At the r2SCAN+rVV10 level, CoCl₂·2H₂O (#12) shows a maximum atomic magnetic moment μ_max of 2.51 μ_B, a μ_0M_s of 0.00 T and an energetic preference for ferromagnetism over the lowest-lying alternative ordering of -3 meV per magnetic atom. Experiment gives it an ordered moment of 3.3 μB (single crystal, for Co, neutron diffraction) and a saturation moment per atom of 0.3333 μB (in a saturating field, 4 K, magnetization).
At the r2SCAN level, CsF₆HfTl (#156) shows an E_form of -3.4 eV per atom.
According to r2SCAN+rVV10, TaTe₃ (#193) has an average volume per atom of 30 Å³ per atom.
According to r2SCAN, MnO₄Ti (#88) has an average volume per atom of 10 Å³ per atom.
According to PBE, BiK₂Tl (#186) has an E_form of -0.3 eV per atom.
According to r2SCAN, β-AsLiSe₂ has a mass per unit volume of 4.38 g/cm^3, an E_hull (compound itself excluded from the hull) of -14 meV atom⁻¹ and a cohesive energy per atom of 3.01 eV per atom.
According to the learned potential PET-OMATPES, at its own relaxed structure and not DFT's, GdHfN₄Zr₂ (#129) has a relaxed volume (MLIP only) of 12.61 Å³ per atom, a ML-potential formation energy at its own relaxed geometry of -1.871 eV per atom and an energy above the hull after geometry optimization with a machine-learning force field alone of 83 meV atom⁻¹.
At the r2SCAN level, Hf2Ni (I4/mcm) shows a K0 of 139 GPa.
At the r2SCAN level, KNaFe4O7 (P63mc) shows an average volume per atom of 14 Å³ per atom.
According to r2SCAN+U, F₁₁K₄Ni₃ (#65) has an E_form of -2.6 eV per atom.
At the r2SCAN+rVV10 level, Cs2Pd3Se4 (Fmmm) shows an E_form of -0.9 eV per atom.
At the r2SCAN level, Be₅Hf₄Re₃ (#194) shows a net magnetization of 0.0 μB/atom.
According to HSE06, BeLiP (#129) has a calculated Eg of 1.8 eV.
According to r2SCAN, Ir₃NiSr₂ (#194) has a net magnetization of 0.3 μB/atom.
At the r2SCAN level, BCGdNi (#129) shows a K0 of 162 GPa.
At the r2SCAN level, perovskite O₃SmTi shows an average volume per atom of 12 Å³ per atom.
At the r2SCAN+rVV10 level, Ag₂Bi₂Cs₃Li (#12) shows an E_hull (compound itself excluded from the hull) of 22 meV atom⁻¹.
According to r2SCAN+rVV10, F₂OW (#46) has an E_form of -2.3 eV per atom.
At the PBE level, rock-salt indium monoarsenide shows an E_form of 0.0 eV per atom. Experiment gives InAs (F-43m) a formation enthalpy of -58.6 kJ/mol (298 K).
According to r2SCAN, ferric iodate (Fe(IO₃)₃) (#173) has a net magnetization of 0.0 μB/atom.
According to HSE06, w-boron nitride (#186) has a calculated direct band gap of 9.96 eV. Measurements on BN (hexagonal (layered), P63/mmc) find a smallest direct gap of 6.42 eV (film, 300 K, photocurrent excitation spectroscopy).
At the r2SCAN level, Co₇FeMn₄Si₄ (#25) shows a mass per unit volume of 7.52 g/cm^3, an E_hull (compound itself excluded from the hull) of 19 meV atom⁻¹, a cohesive energy per atom of 4.78 eV per atom and a DOS at EF of 0.25 per eV per atom.
At the HSEsol level, Cl₃KSnSr₃ (#221) shows an E_form of -1.8 eV per atom.
At the r2SCAN level, Ba2ErRuO6 (Fm-3m) (remark: 4f moments left out) shows a μ_0M_s of 0.00 T.
According to PBE, FeCoP (P-62m) has an E_form of -0.5 eV per atom.
At the r2SCAN+U level, FeLi₃O₅Si (#5) shows a net magnetization of 0.0 μB/atom.
At the r2SCAN+rVV10, fully quasi-harmonic level, F₃LiV (#155) shows a direction-averaged CLTE at 300 K (full QHA with r2SCAN) of 22.8 10⁻⁶/K.
According to r2SCAN, Ag₃Al₁₄Ca₂ (#166) has a mass per unit volume of 3.72 g/cm^3, an E_hull (compound itself excluded from the hull) of 81 meV atom⁻¹, a cohesive energy per atom of 3.40 eV per atom and a DOS at EF of 0.41 per eV per atom.
According to r2SCAN+rVV10, Gd2Te3 (R-3) has an average volume per atom of 37 Å³ per atom.
At the r2SCAN+rVV10 level, GeHg₂Se₄ (#82) shows an E_form of -0.3 eV per atom.
According to r2SCAN, NiSi₂Y₃Zn₃ (#189) has an average volume per atom of 18 Å³ per atom.
According to r2SCAN, MgPt₂Zr (#123) has a mass per unit volume of 12.00 g/cm^3, an E_hull (compound itself excluded from the hull) of 76 meV atom⁻¹, a cohesive energy per atom of 5.67 eV per atom and a DOS at EF of 0.52 per eV per atom.